{"formula": "ordered Mg0.5Cd0.5Te", "sg": "I-42d, #122", "xc": "MACE-MPA-0 (machine-learned potential)", "modulus of rigidity (Hill average) [GPa]": 11.87, "polycrystalline Young's modulus (Hill) [GPa]": 31.76, "elastic tensor component C11 [GPa]": 42.14, "elastic tensor component C12 [GPa]": 27.95, "elastic tensor component C13 [GPa]": 28.11, "elastic tensor component C33 [GPa]": 41.29}
{"formula": "reidite (ZrSiO4)", "sg": "I41/a", "case": "(001) surface, 8.0 Å film", "xc": "DFT (LDA)", "E_vac − E_VBM [eV]": 7.73}
{"formula": "cubic SrTiO3", "sg": "Pm-3m", "case": "neutral O vacancy, 40-atom cell", "measured": "undoped SrTiO3 (perovskite, Pm-3m): band gap 3.3 eV", "xc": "DFT (PBE)", "theoretical largest eigenvalue gap in the neighborhood of the Fermi level [eV]": 2.110, "theoretical energy gap between occupied and unoccupied states [eV]": 0.000}
{"formula": "TaVB4", "sg": "Immm", "xc": "DFT (PBE)", "average nearest-neighbor distance around V (CN = 12) [Å]": 2.379}
{"formula": "Cu2GaAlO4", "sg": "P-3m1, #164", "case": "(10-10) surface plane, 12.6 Å slab", "measured": "bulk CuAl0.5Ga0.5O2 (alloy, R-3m): band gap 2.84 eV (optical absorption)", "xc": "DFT (r2SCAN)", "theoretical band-gap energy [eV]": 1.23}
{"formula": "Hf3P2", "sg": "Pnma, #62", "case": "(010) surface plane, 7.1 Å slab", "xc": "DFT (PBEsol)", "mean NN distance [Å]": 2.575, "vertical distance between the film's topmost and bottommost nuclei [Å]": 5.375, "shortest nearest-neighbor distance [Å]": 2.535}
{"formula": "NaLi2CuTiSe4", "sg": "P-42m, #111", "xc": "DFT (LDA)", "electron effective mass m* [m_e]": 1.11}
{"formula": "copper", "case": "(0001) thin film, ca. 15 Å thick, outermost copper exchanged for silver", "xc": "DFT (PBE)", "electronic DOS in a window of about ±0.2 eV centered on the Fermi energy [states/eV per atom]": 0.301}
{"formula": "In3PAs2", "sg": "P3m1, #156", "case": "(11-20) surface plane, 8.6 Å slab", "xc": "DFT (PBE)", "surface energy γ [J m⁻²]": 0.47}
{"formula": "tantalum diantimonide", "sg": "C2/m, #12", "case": "(001) surface plane, 7.1 Å slab", "xc": "DFT (PBEsol)", "surface energy γ [J m⁻²]": 1.82}
{"formula": "RbWO3", "sg": "Pm-3m", "xc": "DFT (PBEsol)", "electronic DOS in a window of about ±0.4 eV centered on the Fermi energy [states/eV per atom]": 0.203}
{"formula": "HfZr4TaNbN7", "sg": "Cm, #8", "xc": "TPSS", "remark": "doubtful: it includes the strain energy of another functional's geometry", "formation energy [eV atom⁻¹]": -1.61}
{"formula": "LaBiI6", "case": "neutral Bi vacancy in a sheet, 32-atom cell", "xc": "DFT (PBE)", "net spin magnetization integrated over the cell [Bohr magnetons]": 3, "maximum atom-resolved spin moment [Bohr magnetons]": 0.315}
{"formula": "Ge3C", "sg": "R3m, #160", "xc": "PET-OMat-S (machine-learned potential)", "frequency of the lowest Γ-point optical mode (negative values denote imaginary frequencies) [cm^-1]": 87.86}
{"formula": "PdNiGeSi", "sg": "Pmn21, #31", "xc": "DFT (PBEsol)", "electronic DOS in a window of about ±0.2 eV centered on the Fermi energy [states/eV per atom]": 0.258}
{"formula": "Zn2GaAlIn2O8", "sg": "C2/m", "xc": "DFT (PBE)", "formation energy [eV atom⁻¹]": -1.81}
{"formula": "WCrO6", "sg": "Imma", "xc": "PET-OMat-S (machine-learned potential)", "remark": "doubtful: it relaxed to a cell whose proportions differ from the given one's by over 8%", "Debye temperature from elastic wave velocities [K]": 346.3}
{"formula": "Ga2Al2As3Sb", "sg": "R3m, #160", "case": "(11-20) surface plane, 10.4 Å slab", "xc": "DFT (LDA)", "E_vac − E_VBM [eV]": 5.04}
{"formula": "ordered PtS0.5Se1.5", "sg": "Cm, #8", "case": "(010) surface plane, 5.6 Å slab", "xc": "DFT (PBEsol)", "surface energy γ [J m⁻²]": 1.02}
{"formula": "cinnabar mercuric telluride", "case": "(10-10) surface plane, 17.8 Å slab", "measured": "HgTe (F-43m): ionisation energy 5.5 eV (photoelectric threshold)", "xc": "DFT (PBE)", "E_vac − E_VBM [eV]": 5.00}
{"formula": "titanium mononitride", "sg": "P63/mmc, #194", "case": "Cl(N) defect, 1 out of 18", "xc": "DFT (PBEsol)", "energy of substitution [eV]": 4.12}
{"formula": "NaYBi", "sg": "I4/mmm, #139", "case": "(100) surface plane, 6.7 Å slab", "xc": "WC", "remark": "doubtful: it includes the strain energy of another functional's geometry", "surface energy γ [J m⁻²]": 0.90}
{"formula": "ordered Mg0.5Cd0.5Cl2", "sg": "C2/m, #12", "case": "isolated sheet, 3 monolayers", "xc": "MACE-MPA-0+D3(BJ) (machine-learned potential)", "cleavage energy [J m⁻²]": 0.22}
{"formula": "In2SbBi", "sg": "P4mm, #99", "case": "Bi(In)^{×} defect, cell size N_atoms = 32", "xc": "PBE+D3(BJ)", "average outward displacement of the defect's nearest neighbors [Å]": 0.047, "displacement d_max of the most displaced host atom [Å]": 0.098}
{"formula": "GaAlAsP", "sg": "I212121, #24", "xc": "GW (G0W0@PBE)", "theoretical band-gap energy [eV]": 1.94}
{"formula": "HfZrTiS6", "sg": "R3, #146", "case": "isolated sheet, 1L", "xc": "r2SCAN+D3(BJ)", "electron affinity (EA) [eV]": 5.47}
{"formula": "TaW3GeSi7", "sg": "Cm, #8", "case": "Ti(W) defect (site 1 of 3), 16.7% Ti substitution", "xc": "DFT (PBE)", "electronic DOS in a window of about ±0.4 eV centered on the Fermi energy [states/eV per atom]": 0.247}
{"formula": "ordered Hf0.25Zr0.75N", "sg": "Pmmm, #47", "case": "O(N) defect (site 3 of 3), 1 out of 16", "xc": "DFT (r2SCAN)", "electronic DOS in a window of about ±0.4 eV centered on the Fermi energy [states/eV per atom]": 0.311}
{"formula": "MgCdSTe", "sg": "Pmm2, #25", "xc": "DFT (PBEsol)", "electron effective mass m* [m_e]": 0.16}
{"formula": "CdHgZnTe3", "sg": "Imm2, #44", "case": "(100) surface plane, 6.7 Å slab", "xc": "DFT (PBEsol)", "mean NN distance [Å]": 2.698, "vertical distance between the film's topmost and bottommost nuclei [Å]": 5.039, "shortest nearest-neighbor distance [Å]": 2.594}
{"formula": "Na3Ag2Cl5", "sg": "R-3m, #166", "case": "(11-20) surface plane, 8.1 Å slab", "xc": "DFT (PBE)", "E_vac − E_VBM [eV]": 5.70}
{"formula": "fluorite-type strontium dichloride", "measured": "band gap 7.5 eV", "xc": "DFT (r2SCAN)", "theoretical largest eigenvalue gap in the neighborhood of the Fermi level [eV]": 5.939, "theoretical energy gap between occupied and unoccupied states [eV]": 5.939}